Calculated properties

Calculations on Sn5ZrCr4O15 (Cmm2) with PBE+U yield a cell volume per atom of 13 Å^3/atom.
Experimentally, CdS (P63mc) has a band gap of 2.42 eV (bulk). Calculations on wurtzite CdS (P63mc) with PBE0 yield a computed minimum direct band gap of 2.817 eV.
With DFT (PBE), we obtain for FeAl2 (I4/mmm) (on the lattice of RuAl2) an arithmetic mean of the Voigt and Reuss shear moduli of 79.58 GPa, an aggregate Young's modulus Y (VRH) of 187.2 GPa, an elastic stiffness coefficient c11 of 162.8 GPa, an elastic stiffness coefficient c12 of 46.36 GPa, an elastic stiffness coefficient c13 of 71.28 GPa and an elastic stiffness coefficient c33 of 166.2 GPa.
Calculations on Si₂CGe (No. 122) (under biaxial strain of -1% in the (001) plane) with GFN1-xTB (tight binding) yield a computed band-gap energy of 0.8 eV.
With PBE+U, we obtain for Li₃V₃NiO₈ (No. 5) a heat of formation of -2.3 eV per atom.
Calculations on ordered In₀.₁₂₅Ga₀.₆₂₅Al₀.₂₅Se (No. 156) with PBE+D3(BJ) yield a cell volume per atom of 25 Å^3/atom.
Calculations on ordered Cd₀.₅Zn₀.₅O (No. 8) (under biaxial strain of -1.5% in the (001) plane) with DFT (PBE) (remark: doubtful: the gap is so narrow that the bands may be crossed or inverted) yield a computed minimum direct band gap of 0.052 eV.
Calculations on Mg4VN4 (P-43m) with DFT (PBEsol) (remark: without LO-TO splitting) yield a highest optical phonon frequency at Γ of 607 cm⁻¹.
Calculations on SrPbSn2O6 (P4/mmm) with optB88-vdW yield a cell volume per atom of 14 Å^3/atom.
With EAM (force field), we obtain for Fe₄Co₃Ni (No. 25) (under biaxial strain of -1% in the (010) plane) a cell volume per atom of 11 Å^3/atom.
Calculations on LaYGa₂O₆ (No. 156) with WC yield an electron effective mass of 0.32 m₀.
Calculations on ordered In₀.₇₅Ga₀.₂₅P₀.₅As₀.₅ (No. 8) (under biaxial strain of +3% in the (001) plane) with DFT (PBEsol) yield a unit-cell edge length a of 14.19 Å, a length of lattice vector b of 4.278 Å, a cell length c of 7.039 Å, a crystallographic density Dx of 4.968 g/cm3, a mean nearest-neighbor separation of 2.503 Å and a shortest bond length from P to its first coordination sphere of 2.388 Å.
Calculations on ordered Mg₀.₃₇₅Cd₀.₆₂₅Te (No. 38) (ordered Amm2 structure with 54% unlike-atom pairs) with DFT-LDA yield a computed minimum direct band gap of 1.295 eV.
Calculations on ordered Sc₀.₂₅Al₀.₇₅N (No. 221) (pressurized to 8 GPa) with PW91 yield a cell volume per atom of 9 Å^3/atom.
Calculations on Y₂OTe₂ (No. 187) with r2SCAN meta-GGA yield a cell volume per atom of 28 Å^3/atom.
Calculations on RuNbO₄ (No. 65) with revPBE yield an electronic DOS in a window of about ±0.2 eV centered on the Fermi energy of 0.660 states/eV per atom, an electron spin polarization in an energy window around EF of -22.11 % and a max. atomic spin moment ms of 0.293 μ_B.
Calculations on FePb2TaO6 (Fm-3m) with DFT (PBE) (remark: doubtful) yield an electron effective mass of 0.90 m₀.
With optB88-vdW, we obtain for NaZn₂ (No. 227) (pressurized to 2.5 GPa) (remark: doubtful) an electronic DOS in a window of about ±0.2 eV centered on the Fermi energy of 0.299 states/eV per atom.
With revPBE+D3(BJ), we obtain for dicesium oxide (No. 166) (under +4.5% shear between [0001] and [11̄00]) (remark: doubtful) a hole effective mass mh* harmonically averaged over directions of 2.605 m₀.
Calculations on Nb2Se5 (I4/mmm) (at 3 GPa) with DFT (PBE) yield an electronic DOS in a window of about ±0.2 eV centered on the Fermi energy of 0.495 states/eV per atom.
When ZrSiO4 (zircon, I41/amd) is measured, the formation enthalpy is -2033.4 kJ/mol (298 K). With SCAN, we obtain for ZrSiO4 (Pmn21) a heat of formation of -3.2 eV per atom.
Calculations on TiCoSi (No. 189) with DFT (PBEsol) yield an electronic DOS in a window of about ±0.2 eV centered on the Fermi energy of 0.722 states/eV per atom.
Calculations on HfWV₂O₈ (No. 65) (spin-unpolarized) with DFT (PBE) yield a cell volume per atom of 11 Å^3/atom.
With PET-OMAD-S (machine-learned potential), we obtain for tetragonal moly disilicide (+0.8% [110] uniaxial strain) an E_strain of 0.990 meV per atom and an axial stress under uniaxial loading (tensile positive) of 3.004 GPa.
Calculations on ordered PbZr₀.₅Ti₀.₅O₃ (No. 25) with DFT-LDA (remark: doubtful: it includes the strain energy of another functional's geometry) yield a heat of formation of -2.7 eV per atom.
Measurements on CdVO3 (Pnma) find a net moment of 0.2 μB/atom (roughly, at 2 K, by SQUID magnetometry, on a polycrystal). With B3LYP, we obtain for CdVO₃ (No. 65) a net spin moment of 0.2 Bohr magnetons per atom.
Calculations on AgSbPCl (Amm2) (at 4.5 GPa) with DFT-LDA yield an electronic DOS in a window of about ±0.2 eV centered on the Fermi energy of 0.190 states/eV per atom.
Calculations on lanthanum oxide chloride (No. 129) (keeping the YOCl lattice) with HSE06 hybrid DFT yield a computed band-gap energy of 4.9 eV.
With DFT (PBEsol), we obtain for LaAg (No. 221) (remark: without LO-TO splitting) a highest optical phonon frequency at Γ of 104 cm⁻¹.
With DFT (PBEsol), we obtain for Ti2NbVO8 (Cmm2) (at 6 GPa) a longest Nb–neighbour distance in the first coordination sphere of 1.985 Å and a volume change of -2.483 %.
With PET-OMat-S (machine-learned potential), we obtain for Mg4Sb2Se (P4/mmm) an elastic stiffness coefficient c11 of 79.19 GPa, an elastic stiffness coefficient c12 of 14.52 GPa, an elastic stiffness coefficient c13 of 16.75 GPa, an elastic stiffness coefficient c33 of 101.8 GPa and an elastic stiffness coefficient c44 of 21.50 GPa.
With DFT (PBEsol), we obtain for YLuO₃ (No. 156) (+0.8% [0001] uniaxial strain) an E_strain of 0.300 meV per atom and an axial stress under uniaxial loading (tensile positive) of 1.120 GPa.